{"compound": "Ti2PbSrO6", "space_group": "P4/mmm", "system": "(001) plane strained biaxially by -0.75%", "measured": "Pb0.5Sr0.5TiO3 (alloy): optical gap = 3.55 eV (film)", "method": "revTPSS", "calculated band gap [eV]": 1.99}
{"compound": "W2SSe3", "space_group": "P-6m2", "system": "P-6m2 order with 15% unlike pairs", "method": "HSE06@PBE", "calculated band gap [eV]": 1.14}
{"compound": "rhombohedral barium titanium oxide", "measured": "BaTiO3 (perovskite, P4mm): band gap = 3.3 eV (approximate)", "method": "DFT-LDA", "calculated band gap [eV]": 2.53}
{"compound": "InGe", "space_group": "P63/mmc", "method": "revPBE", "calculated band gap [eV]": 0.00}
{"compound": "cubic zirconium oxide", "measured": "band gap = 5.8 eV (cubic fluorite, indirect)", "method": "GW (G0W0@LDA)", "calculated band gap [eV]": 4.91}
{"compound": "In2AlGaO6", "space_group": "Cm", "system": "+0.75% biaxial strain in the (001) plane", "method": "PBE0@PBE", "calculated band gap [eV]": 4.44}
{"compound": "Ga3InN4", "space_group": "Pm", "measured": "Ga3InN4 (alloy, P63mc): band gap = 2.55 eV (film, 105 nm, 295 K, optical transmission)", "method": "SCAN", "calculated band gap [eV]": 1.28}
{"compound": "alpha-quartz SiO2", "space_group": "P3221", "measured": "band gap = 8.9 eV (α-quartz)", "method": "hybrid DFT (HSE06)", "calculated band gap [eV]": 7.74}
{"compound": "Nb2Ti3CN4", "space_group": "R3m", "system": "uniaxially strained by +2% along [0001]", "method": "DFT (PBEsol)", "calculated band gap [eV]": 0.00}
{"compound": "theta-aluminium oxide", "measured": "band gap = 7.4 eV (θ)", "method": "DFT (r2SCAN)", "calculated band gap [eV]": 5.55}
{"compound": "LaScY2O6", "space_group": "R3", "system": "on the lattice of LaScBi2O6", "method": "DFT (PBE)", "calculated band gap [eV]": 3.90}
{"compound": "BiGaZr2Te2", "space_group": "P-4m2", "method": "DFT (PBEsol)", "calculated band gap [eV]": 0.00}
{"compound": "SnHfO4", "space_group": "I41/a", "system": "external pressure of 8 GPa", "method": "r2SCAN+rVV10", "calculated band gap [eV]": 4.00}
{"compound": "SnO2", "space_group": "P6222", "measured": "SnO2 (phase not stated): band gap = 3.6 eV (bulk, approximate)", "method": "HSE06@PBE", "calculated band gap [eV]": 3.69}
{"compound": "SnCd2GeO6", "space_group": "R3", "method": "DFT (PBE)", "calculated band gap [eV]": 0.59}
{"compound": "ZnPbSSe", "space_group": "R3m", "system": "in the PbSnSSe lattice", "method": "B3LYP", "calculated band gap [eV]": 1.42}
{"compound": "cubic perovskite potassium niobium oxide", "system": "ε_biax = -2.25% in the (110) plane, all other strains zero", "method": "HSE06@PBE", "calculated band gap [eV]": 3.40}
{"compound": "ZnNi3Fe2", "space_group": "P4/mmm", "method": "DFT-LDA", "calculated band gap [eV]": 0.00}
{"compound": "MgSO", "space_group": "R3m", "system": "(0001) plane strained biaxially by -0.8%", "method": "hybrid DFT (HSE06)", "calculated band gap [eV]": 0.50}
{"compound": "Li3NaH4", "space_group": "Pmmm", "system": "(100) plane strained biaxially by -1.5%", "method": "DFT-LDA", "calculated band gap [eV]": 3.08}
{"compound": "SnSiO4", "space_group": "I41md", "system": "uniaxially strained by -0.5% along [001]", "method": "DFT (PBE)", "calculated band gap [eV]": 2.17}
{"compound": "NbScSi", "space_group": "Fmmm", "method": "DFT (PBEsol)", "calculated band gap [eV]": 0.00}
{"compound": "In3SbAs2", "space_group": "P3m1", "method": "PW91", "calculated band gap [eV]": 0.00}
{"compound": "Pb3SnGe4", "space_group": "P-43m", "method": "DFT (r2SCAN)", "calculated band gap [eV]": 0.00}